DFT results

LaRh6Si4 (P-6m2) by r2SCAN (remark: metallic, and in good metals electrons carry most of the heat) => electronic thermal conductivity by Wiedemann Franz at 300 K 34 W/(m K), bulk over shear modulus 2.20, longitudinal sound speed 6.17 km/s, transverse sound speed 3.28 km/s, mean sound speed 3.67 km/s, Debye temperature 445 K, minimum lattice thermal conductivity 1.2 W/(m K)
cubic ScRuGa₃ (Pm3̄m, cubic) by r2SCAN (remark: metallic, and in good metals electrons carry most of the heat) => electronic thermal conductivity by Wiedemann Franz at 300 K 25 W/(m K), bulk over shear modulus 2.05, longitudinal sound speed 5.41 km/s, transverse sound speed 2.94 km/s, mean sound speed 3.28 km/s, Debye temperature 388 K, minimum lattice thermal conductivity 0.99 W/(m K)
B2 LaMg (Pm3̄m, cubic) by r2SCAN (remark: metallic, and in good metals electrons carry most of the heat) => electronic thermal conductivity by Wiedemann Franz at 300 K 12 W/(m K), bulk over shear modulus 1.65, longitudinal sound speed 3.80 km/s, transverse sound speed 2.20 km/s, mean sound speed 2.44 km/s, Debye temperature 230 K, minimum lattice thermal conductivity 0.46 W/(m K)
LaMgPd2Zn (I-4m2) by r2SCAN (remark: metallic, and in good metals electrons carry most of the heat) => electronic thermal conductivity by Wiedemann Franz at 300 K 42 W/(m K), bulk over shear modulus 4.41, longitudinal sound speed 3.91 km/s, transverse sound speed 1.63 km/s, mean sound speed 1.84 km/s, Debye temperature 201 K, minimum lattice thermal conductivity 0.54 W/(m K)
MnAu8 (I4/mmm) by r2SCAN (remark: metallic, and in good metals electrons carry most of the heat) => electronic thermal conductivity by Wiedemann Franz at 300 K (PBEsol) 56 W/(m K), bulk over shear modulus 8.68, longitudinal sound speed 3.12 km/s, transverse sound speed 0.99 km/s, mean sound speed 1.12 km/s, Debye temperature 129 K, minimum lattice thermal conductivity 0.42 W/(m K)
tetragonal Sc₄Ag₃Au (P4/mmm, tetragonal) by r2SCAN (remark: metallic, and in good metals electrons carry most of the heat) => electronic thermal conductivity by Wiedemann Franz at 300 K (PBEsol) 25 W/(m K), bulk over shear modulus 2.62, longitudinal sound speed 4.42 km/s, transverse sound speed 2.22 km/s, mean sound speed 2.49 km/s, Debye temperature 274 K, minimum lattice thermal conductivity 0.67 W/(m K)
TiTaInC (P-6m2) by r2SCAN (remark: metallic, and in good metals electrons carry most of the heat) => electronic thermal conductivity by Wiedemann Franz at 300 K 27 W/(m K), bulk over shear modulus 1.52, longitudinal sound speed 5.66 km/s, transverse sound speed 3.35 km/s, mean sound speed 3.71 km/s, Debye temperature 446 K, minimum lattice thermal conductivity 1.1 W/(m K)
hexagonal SrCo₂Al₉ (P6/mmm, hexagonal) by r2SCAN (remark: metallic, and in good metals electrons carry most of the heat) => electronic thermal conductivity by Wiedemann Franz at 300 K 60 W/(m K), bulk over shear modulus 1.35, longitudinal sound speed 7.11 km/s, transverse sound speed 4.34 km/s, mean sound speed 4.79 km/s, Debye temperature 551 K, minimum lattice thermal conductivity 1.3 W/(m K) [expt.: Debye temperature = 436 K (calorimetric, relaxation calorimetry)]